Calculated properties

We ran PET-MAD-S 1.6 (machine-learned potential) on Ga2AsCl (Pmn21) (+2% biaxial strain in the (001) plane) and found that its lowest optical phonon frequency at Γ (imaginary shown as negative) is 44.38 1/cm.

We ran DFT-LDA on Zn3Pd (P-6m2, No. 187) and found that its DOS within ~0.2 eV of E_F is 0.322 states/eV per atom, its Fermi velocity averaged over the Fermi surface is 7.891 10⁵ m/s, its VRH shear modulus G is 54.46 GPa, its Young's modulus (Voigt–Reuss–Hill average) is 145.8 GPa, its C11 is 212.5 GPa and its C12 is 120.8 GPa.

We ran HSE06 hybrid DFT on defect chalcopyrite cadmium gallium selenide (+3% biaxial strain in the (001) plane) and found that its theoretical energy gap is 2.29 eV. As measured, unstrained CdGa2Se4 (I-4) has a band gap of 2.43 eV (single crystal, photoelectric measurements).

When Pt3CoTiSi10 (R3m, No. 160) is calculated with vdW-DF, the DOS within ~0.4 eV of E_F is 0.304 states/eV per atom.

When CuKH3 (I4/mcm, No. 140) (+2.4% uniaxial strain along [110]) is calculated with WC (remark: doubtful: it relaxed to a cell whose proportions differ from the given one's by over 8%), the lowest optical phonon frequency at Γ (imaginary shown as negative) is 74.96 1/cm.

When Ni6CoMn (Pmm2, No. 25) (+2% uniaxial strain along [010]) is calculated with r2SCAN meta-GGA, the magnetization M is 1.21 Bohr magnetons per atom.

We ran r2SCAN meta-GGA on Cu2SrO3 (Cmmm, No. 65) (-1.2% biaxial strain in the (010) plane) and found that its longest Sr bond length in the first coordination shell is 2.635 angstrom and its perpendicular strain ε_⊥ along the (010) normal is 0.762 %.

We ran MACE-MPA-0 (machine-learned potential) on VZr2TiN4 (P4mm, No. 99) and found that its formation energy per atom is -1.52 eV per atom.

When Ti6WTaC8 (P2/m, No. 10) (-0.75% uniaxial strain along [010]) is calculated with DFT (PBEsol), the DOS within ~0.4 eV of E_F is 0.263 states/eV per atom, the ΔE vs. the undeformed cell is 0.899 meV/atom and the uniaxial stress (+ tensile, − compressive) is -3.822 GPa.

When VMoTiN3 (Imm2, No. 44) is calculated with AM05, the formation energy per atom is -1.25 eV per atom.

When NiSc3C4 (Immm, No. 71) is calculated with DFT (PBEsol), the volume is 10.9 Å³ per atom.

When an ultrathin sheet of CrCoS2I2 is calculated with DFT (PBEsol), the formation energy per atom is -0.50 eV per atom.

When In3GaSe3S (P3m1) is calculated with r2SCAN+rVV10, the electron effective mass m* is 0.13 m0.

We ran DFT (PBEsol) on wurtzite CdSe (P63mc) and found that its volume is 28.0 Å³ per atom. Experiment gives it a volume of 28.05 Å³/atom (diffraction).

We ran PET-OMat-S (machine-learned potential) on SnCdFe3 (R3m, No. 160) and found that its bulk modulus B is 89 GPa.

When Cu2HgSiTe4 (Aem2) is calculated with r2SCAN+D3(BJ), the direction-averaged hole mass m_h (harmonic mean) is 0.147 m0.

When GaNi2Pd6Gd3 (P6_3/mmc, No. 194) is calculated with PBE+U, the unit-cell edge length a is 5.456 angstrom and the unit-cell parameter c is 16.63 angstrom.

We ran PBEsol+U on Zn3MgO4 (Pmm2, No. 25) and found that its theoretical energy gap is 1.51 eV. Measurements on Mg0.25Zn0.75O (alloy, wurtzite, P63mc) find a band gap of 3.8 eV (film, 300 K, optical absorption).

When Na2CO3 (sodium carbonate) (C2/m, No. 12) is calculated with DFT (PBE), the lowest optical phonon frequency at Γ (imaginary shown as negative) is -81.84 1/cm, the mean clamped-ion dielectric constant is 2.325 and the directionally averaged long-wavelength refractive index is 1.525. Experiment gives it a refractive index of 1.535 (powder).

We ran PBE+D3(BJ) on CuC2N2Te2 (C2/m, No. 12) and found that its volume is 20.1 Å³ per atom.

When Nb2O5 (Pmmn) (+0.75% biaxial strain in the (010) plane) is calculated with r2SCAN+rVV10, the direction-averaged hole mass m_h (harmonic mean) is 2.165 m0.

We ran DFT (PBEsol) on Co2HfSi2 (I4/mmm) and found that its volume is 13.1 Å³ per atom.

We ran DFT (PBE) on V2O3 (vanadium sesquioxide) (R-3m, No. 166) and found that its DOS within ~0.2 eV of E_F is 0.418 states/eV per atom.

We ran DFT (PBE) on HfZrO4 (HZO) (P-3m1, No. 164) and found that its theoretical minimum direct energy gap is 4.371 eV.